Within DFT (PBEsol), InTaS$_2$ in P$\bar{6}$m2 is found to have a D$_{calc}$ of 7.38 g/cm³, an E$_{hull}$ (compound itself excluded from the hull) of -21 meV atom⁻¹ and a Fermi-level density of states of 0.33 per eV per atom.
Within r2SCAN+U, a neutral V vacancy in TiV2O7 in Pa-3 (V-rich) is found to have an energy of formation of 10.37 eV.
The (110) surface of zircon-type ScVO4 in I41/amd (against: InP) was studied in r2SCAN+rVV10, where its semi-local DFT ionization potential (IP) equals 8.22 eV and its semilocal EA equals 5.21 eV.
Within HSE06 hybrid DFT, Ba$_2$S$_3$ in I4$_1$md is found to have a computed E$_g$ of 2.57 eV.
Within r2SCAN meta-GGA, HfMoN in P4/nmm is found to have a bulk modulus B of 268 GPa.
Within r2SCAN meta-GGA, Mn$_4$Fe$_8$Ge$_3$Si in C2/m is found to have a bulk modulus B of 151 GPa.
Within r2SCAN+rVV10, Ca$_2$Zn$_3$Ga$_5$ in P$\bar{4}$m2 is found to have a bulk modulus B of 69 GPa.
Within r2SCAN meta-GGA, the PdZnIn(010) surface in Cmcm is found to have a surface energy σ of 1.08 J/m².
Within r2SCAN meta-GGA, Zr$_2$InN MAX phase is found to have a D$_{calc}$ of 7.40 g/cm³, an E$_{hull}$ (compound itself excluded from the hull) of -18 meV atom⁻¹ and a Fermi-level density of states of 0.40 per eV per atom. In experiments on Zr2InN (P63/mmc), the density is 7.53 g/cm³ (theoretical density from lattice parameters).
Within r2SCAN+rVV10, Li$_3$GdI$_3$Br$_3$ in R3 is found to have a bulk modulus B of 23 GPa.
Sr$_3$Ga$_2$O$_6$ in P2$_1$/c was studied in r2SCAN meta-GGA, where its formation energy from the elements equals -2.63 eV atom⁻¹.
Within r2SCAN meta-GGA, Ca$_7$MnZr$_8$(BO$_3$)$_{16}$ in R$\bar{3}$ (remark: the magnetic order is undecided) is found to have a largest atomic magnetic moment of 4.37 μ_B, a μ$_{0M}$ of 0.06 T and a FM stabilisation energy against the most favourable competing order of 0.0 meV per magnetic atom.
Within r2SCAN meta-GGA, the (1-10) surface of CdZn7In8P8S8 in P1 is found to have a surface energy σ of 0.71 J/m².
Within r2SCAN meta-GGA, HfZrRh$_2$ in Fm$\bar{3}$m is found to have a D$_{calc}$ of 11.32 g/cm³, an E$_{hull}$ (compound itself excluded from the hull) of 94 meV atom⁻¹, a cohesive energy E$_c$ of 6.57 eV atom⁻¹ and a Fermi-level density of states of 0.90 per eV per atom.
MgB$_2$O$_4$ in Pbcn was studied in HSE06 hybrid DFT, where its computed E$_g$ equals 7.06 eV.
Mg2Ga2SeS4 in P3m1 was studied in r2SCAN+rVV10, where its formation energy from the elements equals -1.20 eV atom⁻¹.
Within r2SCAN meta-GGA, Cr$_6$CN$_2$ in P$\bar{3}$1m is found to have a rigidity modulus of 131 GPa and a tensile modulus of 312 GPa.
Ca$_2$AsI in R$\bar{3}$m was studied in r2SCAN+rVV10, where its volume per atom equals 30.4 Å3/atom. As measured, Ca2AsI (R-3m) has a volume of 31.10 Å³/atom (diffraction).
The (221) surface of Mg in P4132 was studied in r2SCAN+rVV10, where its surface energy σ equals 0.79 J/m². In the lab, Mg (P63/mmc) shows a mean surface energy of 0.79 J/m².
Ca2InSn in Amm2 was studied in r2SCAN meta-GGA, where its computed E$_g$ equals 0.00 eV.
Pt$_6$AlGe in I$\bar{4}$2m was studied in r2SCAN meta-GGA, where its D$_{calc}$ equals 17.55 g/cm³, its E$_{hull}$ (compound itself excluded from the hull) equals 10 meV atom⁻¹, its cohesive energy E$_c$ equals 5.72 eV atom⁻¹ and its Fermi-level density of states equals 0.52 per eV per atom.
the BaZn$_2$P$_2$(01$\bar{1}$1) surface in P$\bar{3}$m1 was studied in r2SCAN meta-GGA, where its valence band maximum below the vacuum level equals 3.50 eV. As measured, BaZn2P2 (I4/mmm) has an ionisation energy of 4.9 eV (powder, photoelectron yield spectroscopy).
The (001) surface of Zr4AuIn3 in P4/mmm was studied in r2SCAN meta-GGA, where its surface energy σ equals 1.86 J/m².
Within r2SCAN meta-GGA, the Zr$_3$TlO(131) surface in Cmcm is found to have a surface energy σ of 1.52 J/m².
the Ti$_4$TaAl$_3$(101) surface in I4/mcm was studied in r2SCAN meta-GGA, where its surface energy σ equals 2.05 J/m².
Within r2SCAN meta-GGA, the B31 NiSi(111) surface (spin-unpolarized) is found to have a work function of 4.74 eV. Experiment gives NiSi (Pnma) a work function of 4.84 eV.
Fe$_2$NiB in I$\bar{4}$ was studied in r2SCAN meta-GGA, where its D$_{calc}$ equals 7.79 g/cm³, its E$_{hull}$ (compound itself excluded from the hull) equals 60 meV atom⁻¹, its cohesive energy E$_c$ equals 5.19 eV atom⁻¹ and its Fermi-level density of states equals 0.60 per eV per atom.
Within r2SCAN+rVV10, the (40-1) surface of Pb5S2Br6 in C2/m is found to have a surface energy σ of 0.24 J/m².
Within r2SCANh, thiospinel CoRh$_2$S$_4$ (elements: metals) is found to have a ΔE for the lowest-energy site swap of two unlike atoms of 1.52 eV.
Ag$_2$ZnSiTeS$_3$ in P1 was studied in r2SCAN+rVV10, where its D$_{calc}$ equals 4.96 g/cm³, its E$_{hull}$ (compound itself excluded from the hull) equals 78 meV atom⁻¹ and its cohesive energy E$_c$ equals 3.55 eV atom⁻¹.
Sr23PbNb4O32 in Cm was studied in r2SCAN meta-GGA, where its bulk modulus B equals 90 GPa.
Within r2SCAN meta-GGA, a neutral vacancy on the Se sublattice (V$_\text{Se}$) in BaGa$_2$SiSe$_6$ in P1 (Se-rich conditions) is found to have an energy of formation of 1.92 eV.